Calculated properties

DFT-PBE predicts that L12 PtNi3 (pressurized to 4 GPa) (remark: doubtful) has a ⟨vF⟩ of 2.296 10⁵ m/s.
PET-OMAD-S+D3(BJ) (machine-learned potential) predicts that wurtzite CdTe has a G_Hill of 12.50 GPa, a modulus of elasticity (Hill average) of 34.30 GPa, an elastic tensor component C11 of 61.28 GPa, an elastic tensor component C12 of 38.91 GPa, an elastic tensor component C13 of 32.30 GPa and an elastic tensor component C33 of 72.79 GPa. In experiments on CdTe (F-43m), the shear modulus is 14.2 GPa. In experiments on CdTe (cubic, F-43m), the Young's modulus is 36.52 GPa.
DFT-PBE predicts that Mn2AlGa2 (space group Cmmm, #65) has an enthalpy of formation of -0.1 eV/atom.
DFT-HSE06 gives LiBiO2 (space group P4mm, #99) a calculated band gap Eg of 2.2 eV.
PBE+U predicts that Rb3NiF6 (space group P-1, #2) has a magnetization M of 0.3 μ_B/atom.
DFT-PBE predicts that HfTi2N3 (space group C2/m, #12) (biaxial ε∥ = +3%, (001) plane) has a DOS within ~0.4 eV of EF of 0.420 states/eV per atom, a strain energy per atom of 28.41 meV atom⁻¹ and an average in-plane stress (tensile positive) of 13.97 GPa.
MACE-MPA-0 (machine-learned potential) predicts that ordered WGe0.5Si1.5 (space group Cm, #8) (biaxial ε∥ = -2.4%, (001) plane) has a strain energy per atom of 28.26 meV atom⁻¹ and an average in-plane stress (tensile positive) of -13.87 GPa.
DFT (LDA) gives CuGaS2 (space group P6_3/mmc, #194) a mh* (harmonic average over directions) of 0.573 m0, a G_Hill of 21.06 GPa, a modulus of elasticity (Hill average) of 58.23 GPa, an elastic tensor component C11 of 107.0 GPa and an elastic tensor component C12 of 43.78 GPa. As measured, CuGaS2 (chalcopyrite, I-42d) has a hole mass of 0.69 m_e.
PET-OMat-S+D3(BJ) (machine-learned potential) gives YSc2Al3N6 (space group Cm, #8) (remark: without LO-TO splitting) an ω_max(Γ) of 751 1/cm.
PBE+D3(BJ) predicts that Si4C3Ge (space group Amm2, #38) has a volume per atom of 12 A^3/atom.
DFT-PBEsol predicts that Sm (space group P6_3/mmc, #194) has a DOS within ~0.2 eV of EF of 8.132 states/eV per atom, a ⟨vF⟩ of 0.625 10⁵ m/s, a spin polarization near the Fermi level of 85.48 % and a maximum atom-resolved spin moment of 5.825 μ_B. Measurements on Sm (rhombohedral, R-3m) find an ordered moment of 0.1 μB (for Sm).
HSE06@PBE predicts that ordered Ge1.5Si1.5N4 (space group R3, #146) (sheared by +4.5% between the [0001] and [11-20] axes) has a calculated band gap Eg of 4.5 eV.
PET-OMat-S (machine-learned potential) predicts that AgRu3 (space group Pm-3m) (on the lattice of Ru3Rh) has a min. optical phonon freq. at Γ (imag. as negative) of 109.9 1/cm.
PBE+D3(BJ) predicts that Bi2Sb2S3Se3 (space group R3m) (+0.5% uniaxial strain along [1-100]) has a me* of 0.19 m0.
DFT (LDA) gives ScTiN2 (space group Pmmn, #59) (+2% [010] uniaxial strain) a DOS within ~0.2 eV of EF of 0.312 states/eV per atom.
DFT-r2SCAN gives Mg6SeTe5 (space group Cmmm, #65) (biaxial ε∥ = +1.6%, (001) plane) a calculated direct gap Eg,dir of 1.000 eV.
PET-MAD-S 1.6 (machine-learned potential) predicts that InSi2PO8 (space group I-4m2, #119) has a min. optical phonon freq. at Γ (imag. as negative) of -382.6 1/cm.
DFT-r2SCAN predicts that Sr2Mn2O5 (space group Pbam, #55) (magnetic ordering: ferromagnetic) has a maximum atom-resolved spin moment of 3.623 μ_B. Experimentally, Sr2Mn2O5 (Pbam) has an ordered moment of 3.44 μB (for Mn, at 20 K, by neutron diffraction, on a powder).
DFT-PBEsol gives cubic SrSnO3 (space group Pm-3m) a volume per atom of 13 A^3/atom. Measurements on SrSnO3 (Pnma) find a volume of 13.07 Å³/atom (diffraction).
DFT-PBEsol predicts that Ge5C7 (space group Cm, #8) has a volume per atom of 12 A^3/atom.
DFT-r2SCAN gives Li3TaO4 (space group Pmn2_1, #31) (-0.5% [001] uniaxial strain) a me* of 0.69 m0.
PBE+D4 gives ordered AlSe0.5S0.5 (space group P-6m2, #187) an enthalpy of formation of -0.8 eV/atom.
DFT-PBEsol predicts that CuPt-ordered In2PAs (space group R3m) (-2% biaxial strain in the (0001) plane) has a strain energy per atom of 9.441 meV atom⁻¹ and an average in-plane stress (tensile positive) of -2.722 GPa.
DFT-PBE gives antifluorite Rb2Te (space group Fm-3m, #225) a min. optical phonon freq. at Γ (imag. as negative) of 68.78 1/cm, an average high-frequency dielectric constant of 3.445, a polarization-averaged long-wavelength refractive index of 1.856 and an optical anisotropy Δn (ne − no) of 0.000.